DFT results

ν-dysprosium orthoborate was studied in DFT-r2SCAN (remark: 4f moments left out), where its magnetic moment equals 0.00 μB/atom.
Within r²SCAN+U, barium trimolybdate (BaMo$_{3}$O$_{10}$) (P2$_{1}$/c) is found to have a magnetic moment of 0.00 μB/atom.
CaLaMnNbO$_{6}$ (P2$_{1}$) was studied in r²SCAN+U, where its magnetic moment equals 0.00 μB/atom.
Within DFT-r2SCAN, Li4BaPb8 (I4/mmm) is found to have a magnetic moment of 0.00 μB/atom.
Within r²SCAN+U, K6Co2O5 (P42/mnm) is found to have a magnetic moment of 0.00 μB/atom.
cotunnite-type calcium dihydride (Pnma) was studied in optB86b-vdW, where its magnetic moment equals 0.00 μB/atom.
Within r²SCAN+rVV10, germanium(IV) oxide (GeO$_{2}$) (Fdd2) is found to have a magnetic moment of 0.00 μB/atom.
Ti$_{4}$Ta$_{2}$C$_{5}$ (C2/m) was studied in DFT-r2SCAN, where its magnetic moment equals 0.00 μB/atom.
Within r²SCAN+U, Y2CrO6 (I-42m) is found to have a magnetic moment of 0.00 μB/atom.
Sc$_{3}$ReO (Cmcm) was studied in DFT-r2SCAN (remark: the magnetic order is undecided), where its magnetic moment equals 0.04 μB/atom.
Within r²SCAN+U, Zn$_{3}$Mn$_{3}$(AsO$_{4}$)$_{4}$ (P2$_{1}$/c) is found to have a magnetic moment of 0.00 μB/atom.
Within r²SCAN+rVV10, Ca$_{3}$Al$_{2}$P$_{4}$ (C2/c) is found to have a magnetic moment of 0.00 μB/atom.
Within DFT-r2SCAN, LiThRh$_{2}$ (P4/mmm) is found to have a magnetic moment of 0.00 μB/atom.
Within r²SCAN+rVV10, CsInI2 (R-3m) is found to have a magnetic moment of 0.00 μB/atom.
Within DFT-r2SCAN, Y$_{2}$Pt$_{3}$Ge$_{5}$ (Ibam) is found to have a magnetic moment of 0.00 μB/atom.
Within DFT-r2SCAN, lithium aluminum ditelluride (LiAlTe$_{2}$) (I$\bar{4}$2d) is found to have a magnetic moment of 0.00 μB/atom.
BiSb4S8 (F-43m) was studied in r²SCAN+rVV10, where its magnetic moment equals 0.00 μB/atom.
Sc$_{3}$Ni$_{2}$ (P4/mbm) was studied in r²SCAN+rVV10, where its magnetic moment equals 0.00 μB/atom.
Within r²SCAN+U, La$_{2}$FeAlO$_{6}$ (P2$_{1}$/c) is found to have a magnetic moment of 0.00 μB/atom.
Within r²SCAN+rVV10, NiVTe$_{2}$ (P$\bar{3}$m1) is found to have a magnetic moment of 0.00 μB/atom.
Within DFT-r2SCAN, CsNdO2 (P63/mmc) (remark: 4f moments left out) is found to have a magnetic moment of 0.00 μB/atom.
Cs$_{5}$Te$_{3}$ (I4/m) was studied in HSEsol, where its magnetic moment equals 0.00 μB/atom.
HgGa$_{4}$P$_{4}$Se (R3m) was studied in DFT-HSE06, where its magnetic moment equals 0.00 μB/atom.
Within r²SCANh, SrCa3Hf4O12 (Pm) is found to have a magnetic moment of 0.00 μB/atom.
Li$_{2}$SrMg$_{2}$ (R$\bar{3}$m) was studied in DFT-r2SCAN, where its magnetic moment equals 0.00 μB/atom.
ordered SiTe$_{0.875}$S$_{0.125}$ (R3m) was studied in r²SCAN+rVV10, where its magnetic moment equals 0.00 μB/atom.
DyV$_{2}$Fe$_{10}$ (Immm) was studied in DFT-r2SCAN (remark: 4f moments left out), where its magnetic moment equals 1.52 μB/atom. Experiment gives DyV2Fe10 (phase not stated) a saturation moment per atom of 0.518 μB (5 K).
Within DFT-r2SCAN, CaBi$_{3}$O$_{7}$ (Pnma) is found to have a magnetic moment of 0.00 μB/atom.
Within DFT-r2SCAN, Cu4Au5 (I4/mmm) is found to have a magnetic moment of 0.00 μB/atom.
Within r²SCAN+rVV10, CrTa$_{3}$S$_{6}$ (P6$_{3}$22) is found to have a magnetic moment of 0.30 μB/atom. In the lab, CrTa3S6 (P6322) shows a saturation moment per atom of 0.282 μB (single crystal, 2 K, M(H) magnetometry).
Within DFT-r2SCAN, La$_{5}$Ru$_{2}$ (C2/c) is found to have a magnetic moment of 0.00 μB/atom.
IrPt$_{4}$ (R$\bar{3}$m) was studied in DFT-r2SCAN, where its magnetic moment equals 0.00 μB/atom.